First-principles data

Crystal	Symmetry	Case	Functional	Remark	Result	measured
ordered Sn0.25Ge0.75(11-20)	R3m	12.7 Å slab, dangling bonds saturated with H	PBE	-	ionisation energy 4.4 eV	-
TaMoTe4	P-6m2	neutral antisite Ta on the Mo sublattice (TaMo), 24-atom host supercell	r2SCAN	doubtful	electronic density of states near the Fermi level (within about 0.4 eV) 0.556 states/eV per atom	-
β-Sn-type indium antimonide(100)	-	14.5 Å thick	PBE	-	electronic density of states near the Fermi level (within about 0.2 eV) 0.476 states/eV per atom	-
ordered Ge0.5Si2.5N4	Pm	neutral F at an interstitial site (F_i), 28-atom host supercell	PBE	doubtful: the run may have ended in a false, metastable or unconverged electronic or spin state	net spin magnetisation per cell 0.000 Bohr magnetons; maximum local spin moment 0.000 Bohr magnetons	-
ordered In0.8Al0.2As(100)	I-4m2	6.4 Å thick	r2SCAN	doubtful: it includes the strain energy of another functional's geometry	E_surf 0.7 J/m2	-
YScInN3	P3m1	Hf incorporated on the Sc sublattice (HfSc), substitution level 1/4	r2SCAN	-	lattice parameter a 3.326 Å; cell length c 8.066 Å; ⟨d⟩ from the doped site to its 6 NNs 2.255 Å; change in cell volume per atom -0.249 %	-
NiAs-type SnCu(10-10)	P6_3/mmc	7.1 Å thick	LDA	-	E_surf 1.1 J/m2	-
YbSi	-	(001) film, thickness ~8 Å, C replacing the outermost Si atoms	PBEsol	doubtful	electronic density of states near the Fermi level (within about 0.2 eV) 0.581 states/eV per atom	-
ordered Ge0.5Sn1.5SiN4	Pm	-	PW91	doubtful: it includes the strain energy of another functional's geometry	ΔHf -0.1 eV/atom	-
ordered Si0.5Ge0.5(11-20)	P3m1	5.9 Å slab, dangling bonds saturated with H	HSE06@PBE	-	computed direct band gap 2.106 eV	-
ordered Ti3Mo0.5W0.5CN	C2	-	PBE+rVV10L	-	electronic density of states near the Fermi level (within about 0.4 eV) 0.530 states/eV per atom	-
rock-salt lead telluride	Fm-3m	Sb incorporated on the Te sublattice (SbTe), substitution level 1/16	PBE	doubtful: it includes the strain energy of another functional's geometry	energy of substitution 1.3 eV	-
NbSi2	P3212	neutral Nb vacancy, 27-atom cell	PBE	-	average outward movement of the atoms coordinating the defect site -0.062 Å; largest host-atom relaxation distance 0.155 Å	-
ordered Hf0.5Ti0.5Sb0.5P0.5	P6_3mc	C incorporated on the P sublattice (CP), substitution level 1/8	PBE	-	electronic density of states near the Fermi level (within about 0.4 eV) 0.408 states/eV per atom	-
α-quartz germanium dioxide(0001)	-	9.5 Å thick	PBEsol	-	electron affinity 4.7 eV	-
HfSnSe2Te2	Pm	sheet, number of layers: 1	LDA	doubtful: it includes the strain energy of another functional's geometry	ΔHf -0.5 eV/atom	-
MgAl	R-3m	-	PBE+rVV10L	-	computed VBM–CBM gap 0.0 eV	MgAl (phase not stated): band gap 0 eV (metallic, no gap)
antifluorite lithium selenide(110)	Fm-3m	4.3 Å thick	HSE06@PBE	-	computed VBM–CBM gap 4.0 eV	-
RuCoAl2	P4/mmm	-	PBEsol	-	frequency of the lowest Γ-point optical mode (negative values denote imaginary frequencies) 183.1 1/cm	-
Tl2As2TiS6(10-10)	P-3	17.2 Å thick	PBE	-	E_surf 0.2 J/m2	-
ordered Ta0.5Nb0.5P	Imm2	neutral Nb vacancy (VNb), 32-atom host supercell	r2SCAN	-	electronic density of states near the Fermi level (within about 0.4 eV) 0.408 states/eV per atom	-
Pb3Se2Te(100)	Immm	8.9 Å thick	PBEsol	-	ionisation energy 4.7 eV	-
Al8As7Sb	C2	Zn substituting for Al (site 2 of 4), 1 in 16	r2SCAN+rVV10	-	energy of substitution 1.3 eV	-
BeCdHgSe3(11-20)	P3m1	6.1 Å thick	r2SCAN	-	ionisation energy 5.9 eV	-
face-centered cubic aluminum(001)	-	10.0 Å thick	PBE	doubtful	electronic density of states near the Fermi level (within about 0.2 eV) 0.443 states/eV per atom	-
MgHgSi2S6	R3	-	WC	-	effective mass of electrons 0.42 m_e	-
CsCl-type ScRu	-	Nb incorporated on the Sc sublattice (NbSc), substitution level 1/16	PBEsol	doubtful	energy of substitution -0.5 eV	-
Ti2MnCo(110)	P4/mmm	4.2 Å thick	PBE	-	mean nearest-neighbour (NN) spacing 2.415 Å; extent of the slab's atomic coordinates along the surface normal 2.261 Å; shortest interatomic distance 2.407 Å	-
H3AlS3	P212121	neutral S vacancy (site 1 of 3), 28-atom cell, from the pure elements	PBEsol	doubtful: it includes the strain energy of another functional's geometry	ΔEf 1.8 eV	-
BiSbSeTe2	R3m	sheet, 3 layers	HSE06@PBE	doubtful	ionisation energy 4.8 eV	-
PdPt5Ge3	Amm2	-	LDA	-	atomic volume 15 Å³/atom	-
zinc-blende indium phosphide(110)	F-43m	10.4 Å thick	HSE06@PBE	-	electron affinity 3.9 eV	electron affinity 4.4 eV ((110) face, derived from the photoelectric threshold)